Simulation summary

* ordered Sc₀.₂₅Ga₀.₅Al₀.₂₅N (No. 156), neutral Ga-on-Sc antisite, relative to the pure elements, supercell of 32 atoms: DFT (PBE) E_f 2.21 eV
* molybdenum mononitride (No. 194): DFT (PBE) density of states within about 0.4 eV of the Fermi energy 0.400 states/eV per atom
* α-quartz GeO2 (P3221): RPBE (remark: doubtful: it includes the strain energy of another functional's geometry) formation energy from the elements -1.47 eV atom⁻¹; vs observed: formation enthalpy -537.6 kJ/mol (hexagonal)
* (001) ε-cobalt monosilicide surface, film 11.0 angstroms in thickness: DFT-LDA work function 4.76 eV; vs observed: CoSi (P213): work function 4.87 eV (polycrystal)
* cobalt nickel silicide CoNiSi₄ (No. 59): DFT-LDA atomic volume 12.3 Å3/atom
* Li2InGaSe4 (Pm): DFT-LDA (remark: doubtful: it includes the strain energy of another functional's geometry) energy relative to the composition-weighted average of LiInSe₂ and LiGaSe₂ in their R3m forms 0.553 meV/atom
* NbSiC₂ (No. 156), Nb-site Y (site 2 of 3), 1-in-9 replacement: r2SCAN meta-GGA density of states within about 0.4 eV of the Fermi energy 0.279 states/eV per atom
* CsMnSb (P4/nmm), neutral B interstitial, 24-atom cell, from the pure elements: r2SCAN meta-GGA (remark: doubtful: it includes the strain energy of another functional's geometry) E_f 2.28 eV
* ordered Sn₀.₂₅Ge₀.₅₆₂₅Si₀.₁₈₇₅ (No. 156), Sn-site In (site 1 of 4), doped with 25% indium: DFT-LDA calculated E_LUMO − E_HOMO 0.000 eV
* strontium magnesium selenide SrMgSe₂ (No. 123): WC (remark: doubtful: it includes the strain energy of another functional's geometry) energy relative to the composition-weighted average of MgSe and SrSe in their Fm3̄m forms 144.6 meV/atom
* r-BN (R3m), sheet, 1 layer: PBE0@PBE calculated smallest direct gap 6.830 eV; vs observed: BN (hexagonal (layered), P63/mmc): smallest direct gap 6.42 eV (film, 300 K, photocurrent excitation spectroscopy)
* (100) ordered Hf₀.₅Ti₀.₅Ge₀.₅Si₁.₅ surface (No. 5), film 6.5 angstroms in thickness: DFT (PBE) density of states within about 0.2 eV of the Fermi energy 0.554 states/eV per atom
* PbSbAsO₆ (No. 149): DFT (PBE) εs 18.7
* TiGeSi (C2/c), (001) surface, 6.5 Å film: MACE-MPA-0 (machine-learned potential) surface energy σ 1.48 J m⁻²
* Pd-Ni compound PdNi₂ (No. 164), (112̄0) face, film 6.5 angstroms in thickness: PET-OMat-S (machine-learned potential) surface energy σ 1.86 J m⁻²
* Mg₄AsBr₃Cl₂ (No. 157), neutral missing Mg atom (next to 2 As and 3 Br), supercell of 30 atoms: DFT (PBEsol) net spin magnetic moment per cell 2 Bohr magnetons, maximum site-projected spin moment 0.337 Bohr magnetons